Computed values

When Ru2VGe in Fm-3m is calculated with OFR2, the mean atomic volume is 13.2 Å^3/atom.
When hexagonal LuMnO3 in P63cm is calculated with revPBE, the Mn spin moment is 3.10 Bohr magnetons. Measurements on LuMnO3 (P63cm) find an ordered moment of 3.7 μB (hexagonal, for Mn, 4.2 K).
When KAg2PS4 in I-42m is calculated with DFT (PBE), the mean atomic volume is 23.4 Å^3/atom. Experiment gives KAg2PS4 (I-42m) a volume of 22.56 Å³/atom (diffraction).
When PdGa in P213 is calculated with optB86b-vdW, the formation energy per atom is -0.65 eV atom⁻¹. Experiment gives it a formation enthalpy of -143.2 kJ/mol, or -0.7421 eV/atom (powder, direct synthesis calorimetry).
We ran HSE06 hybrid DFT on layered perovskite La2Ti2O7 in P21 and found that its high-frequency relative permittivity is 4.71.
We ran BLYP on chromite (FeCr2O4) and found that its compression modulus is 167 GPa. Experiment gives FeCr2O4 (Fd-3m) a bulk modulus of 203.3 GPa (chromite, spinel, single crystal, 298 K, adiabatic).
When Nd3Ni13B2 in P6/mmm is calculated with r2SCAN+D3, the formation energy per atom is -0.34 eV atom⁻¹.
We ran AM05 on chalcopyrite CdSnAs2 and found that its mean atomic volume is 28.2 Å^3/atom.
When pyrite-type RhSe2 is calculated with r2SCANh, the Rh spin moment is 0.68 Bohr magnetons.
We ran HSE06 hybrid DFT on BeAl2O4 in Pnma and found that its cell length a is 9.390 Å, its lattice constant b is 5.466 Å and its c is 4.416 Å. In the lab, BeAl2O4 (Pnma) shows a = 9.396, b = 5.471, c = 4.424 Å (298 K, diffraction, on the paper's own axes).
We ran PET-MAD (a learned potential that was trained on r2SCAN), at its own relaxed structure and not DFT's on zinc-blende InP and found that its mean atomic volume is 25.7 Å^3/atom. Experiment gives it a volume of 25.41 Å³/atom (diffraction).
When PrScO3 in Pnma is calculated with DFT (PBEsol), the formation energy per atom is -3.56 eV atom⁻¹.
When Bi3O4Cl in C2/c (on the r2SCAN structure) is calculated with DD-RSH-CAM with spin-orbit coupling, the calculated Eg (direct) is 4.10 eV.
We ran DFT (PBEsol) on ZnMn2O4 in I41/amd (remark: in its own antiferromagnetic order) and found that its magnetic moment is 0.00 μ_B/atom.
We ran BEEF-vdW, with its ensemble's spread on Magnéli phase Ti4O7 and found that its formation energy per atom is -2.98 eV atom⁻¹. Experiment gives it a formation enthalpy of -3389.6 kJ/mol, or -3.1937 eV/atom (298 K).
When YB4 in P4/mbm is calculated with PBE0, the formation energy per atom is -0.63 eV atom⁻¹. As measured, YB4 (P4/mbm) has a formation enthalpy of -261.7 kJ/mol (UB4 type, 298 K, reaction calorimetry with Pt).